First-principles data

Crystal, Symmetry, Case, expt., Theory, Remark, Result
ScTlS2, P6_3/mmc, (10-10) in-plane biaxial strain of +1.2%, -, TPSS, -, "hole mass (harmonic mean over directions) 0.346 m_e; energy relative to the unstrained cell 1.936 meV/atom; mean in-plane stress, positive in tension 1.292 GPa"
CsBa2AsBr2, P-6m2, -, -, PBEsol, -, shear modulus (Hill average) 11.17 GPa; Young's modulus (Hill average) 28.78 GPa; elastic constant C11 36.60 GPa; elastic constant C12 18.43 GPa; elastic constant C13 12.83 GPa
rutile vanadium dioxide, P4_2/mnm, -, volume 9.77 Å³/atom (diffraction), SevenNet-0 (machine-learned potential), -, volume 10 Å³ per atom
Fe2Se3O9, P6_3/m, "uniaxially strained by +3% along [0001], zero transverse strain", -, PBEsol, not the ground state, "largest spin moment on one atom 3.934 μB; energy relative to the unstrained cell 3.086 meV/atom; uniaxial stress, positive in tension 2.762 GPa"
CsTaTe3, P6_3/mmc, -, -, SevenNet-0 (machine-learned potential), without LO-TO splitting, highest zone-center phonon 114 cm⁻¹
Pb2NbSnO6, P4mm, -, -, LDA, doubtful: it includes the strain energy of another functional's geometry, formation energy -2.0 eV per atom
AgYO2, P6_3/mmc, -1.5% biaxial (11-20) strain at constant perpendicular cell length, -, PBEsol, -, calculated band gap 2.7 eV
InGa3Sb2N6, P3m1, fixed InGa3Al2N6 cell, -, LDA, -, density of states within about 0.4 eV of the Fermi level 0.123 states/eV per atom
GeTeO4, Cmmm, under 15 GPa, -, PBEsol, doubtful: the gap is so narrow that the bands may be inverted, electron effective mass 0.76 electron masses
CoPtFe, P3m1, -, -, PBEsol, -, formation energy 0.0 eV per atom
L12 TaIr3, Pm-3m, -, -, MACE-MPA-0 (machine-learned potential), -, bulk modulus 392 GPa
Al2TeSe, R3m, -, -, PBE+D3(BJ), -, bulk modulus 28 GPa
Nb3MoS8, Cm, -2.4% biaxial strain in the (100) plane, -, LDA, -, density of states within about 0.4 eV of the Fermi level 0.507 states/eV per atom
BaSnP2O8, C2/m, -1.5% uniaxial strain along [010], -, vdW-DF-C09, doubtful, hole mass (harmonic mean over directions) 1.931 m_e
Cd3SSe2, Cm, [001] axis strained uniaxially by -1.5%, -, Stillinger-Weber (force field), -, volume 26 Å³ per atom
Cs3As5O9, P31m, -, -, PBE, -, calculated band gap 3.1 eV
MoSSe, -, atomically thin sheet, -, LDA, doubtful, work function 4.6 eV
WAl2, Fm-3m, fixed TaAl2 cell, -, PBE, -, calculated band gap 0.0 eV
Pb2BiTaO6, Amm2, +1.12% shear strain between [001] and [100], -, PBEsol, -, hole mass (harmonic mean over directions) 0.595 m_e; energy relative to the unstrained cell -0.048 meV/atom; shear stress -0.078 GPa
zinc-blende gallium antimonide, -, (001) in-plane biaxial strain of +4.5%, "unstrained GaSb (zinc blende, F-43m): highest zone-centre phonon 225.6 cm⁻¹ (Raman scattering)", vdW-DF2, without LO-TO splitting, highest zone-center phonon 166 cm⁻¹
MnFeNi6, P4/mmm, -, -, PBE, -, volume 11 Å³ per atom
ScAu2NiO4, P-3m1, -, -, PBE, not the ground state, density 8.979 g/cm³; mean distance to the nearest neighbour 2.052 Å; lattice constant a 3.136 Å; lattice constant c 12.19 Å; mean distance from the Ni site to its 6 nearest neighbours 2.030 Å
LaMnSi2, Cmcm, (100) in-plane biaxial strain of -2%, "unstrained LaMnSi2 (Cmcm): ordered moment 2.07 μB (for Mn, 2 K, neutron powder diffraction)", AM05, -, density of states within about 0.2 eV of the Fermi level 0.495 states/eV per atom; spin polarisation near the Fermi level -25.98 %; largest spin moment on one atom 1.811 μB
Na5LiF6, P-3m1, -, -, PBEsol, -, electron effective mass 0.61 electron masses